Calculations on the H₂P-Si(O)-Si-F dimer structure (ε = +0.5%) with VASP (PBE, half hole) yield a Si 2p core-level shift of the right atom of 0.92 eV. Calculations on YZrTe (I4/mmm, No. 139) with r2SCAN+rVV10 yield a formation energy per atom of -1.0 eV per atom. With VASP (PBEsol), we obtain for B-doped SiGe (5% Ge, [B] = 10^18.5 cm⁻³) grown at 900 °C a log10 of the hole concentration in cm⁻³ of 18.50, an acceptor transition level relative to the VBM of 0.0253 eV and a dopant chemical potential relative to saturation of -0.295 eV. Calculations on FePS (P2₁/c, No. 14) with r²SCAN yield an area-averaged γ of the equilibrium crystal shape (ECS) of 1.26 J m⁻², a fractional area of the dominant set of symmetry-equivalent faces on the Wulff polyhedron of 42 %, a particle flatness (Wulff model) of 1.56, a Wulff shape elongation of 1.13, a sphericity of the Wulff shape of 0.83 and a formation energy at a particle size of 5 nm of -0.348 eV per atom. Calculations on PbVO₃Cl (P2₁/c, No. 14) (no spin) with r2SCAN+rVV10 yield a density ρ of 6.12 g/cc and a cohesive energy of 5.02 eV per atom. With HSE, we obtain for Li₃LaBi₂ (P3̄m1, No. 164) a calculated Eg^dir of 1.08 eV. Calculations on Au₂HfAl(1 1 0) surface (Fm3̄m, No. 225) with r2SCAN+rVV10 yield a vacuum work function of 4.7 eV. Calculations on a Hᵢ center in LuMg₃ (I4̄3m, No. 217) with r²SCAN yield an interstitial hydrogen binding energy of 0.99 eV, an effective volume of one added hydrogen atom of 1.3 Å³ and a M_tot(host cell + one H atom) − M_tot(host cell) of 0.00 μB. With r2SCAN+rVV10, we obtain for BaThPt₂ (Pmmn, No. 59) a formation energy per atom of -1.1 eV per atom. Calculations on BeInF₅(1 1 2̄) surface (C2/c, No. 15) (against: InP) with HSE06, with the vacuum from r2SCAN+rVV10 yield a HSE06 ionization potential of 12.06 eV and an electron affinity χ calculated with HSE06 of 4.30 eV. Calculations on Pt2GaB (Amm2) with GGA-PBE yield a formation energy per atom of -0.2 eV per atom. With VASP (PBEsol), we obtain for GaAs with 2.2×10¹³ cm⁻³ Ge at +0.6% strain (remark: the next with an even envelope) an energy separation to the next level of 15.7 meV. Calculations on AcBeGe (I4₁md, No. 109) with r²SCAN yield a volume of 23 Å³ per atom. With r²SCAN, we obtain for ZrIr2 (I41/amd) a volume of 16 Å³ per atom. In the lab, ZrIr2 (Fd-3m) shows a volume of 16.61 Å³/atom (diffraction). With r²SCAN, we obtain for RbLiO (Pnma, No. 62) a density ρ of 3.56 g/cc, a decomposition energy (negative if stable) of 0 meV per atom and a cohesive energy of 3.24 eV per atom. With r²SCAN, we obtain for NdOsSi3 (I4mm) (remark: 4f moments left out) a total magnetic moment per atom of 0.0 μB/atom. Calculations on BaAlSiH (P3m1, No. 156) with r2SCAN+rVV10 yield a formation energy per atom of -0.6 eV per atom. Calculations on ScAl₃C₃(101̄2) surface (P6₃/mmc, No. 194) with r²SCAN yield a VBM depth below vacuum of 4.5 eV. With our DFT code (PBEsol), we obtain for Si: the Si(001) surface with 1 C and 2 O added, structure 0354f1 a total energy change from the initial state of 0.04 eV. With r²SCAN, we obtain for CaCu₂ (Imma, No. 74) a total magnetic moment per atom of 0.0 μB/atom. Calculations on Y₂MgOs(1 0 0) surface (Fm3̄m, No. 225) (another cut) with r2SCAN+rVV10 yield a surface energy of 1.5 J m⁻². Calculations on the Na–O center in AlN with HSE06 level and multiphonon plus radiative capture, with detailed balance yield a peak temperature in deep level transient spectroscopy of 833 K. Calculations on Pt₄PbP₆ (C2/c, No. 15) with r²SCAN yield a volume of 17 Å³ per atom. Calculations on KTh₄As₅ (R3̄m, No. 166) (element: H) with r²SCAN yield a mean binding energy of hydrogen in the interstices of -0.08 eV per atom, a volume increase of the H-filled structure relative to the unfilled host of 3.0 % and an inserted H per f.u. of 2.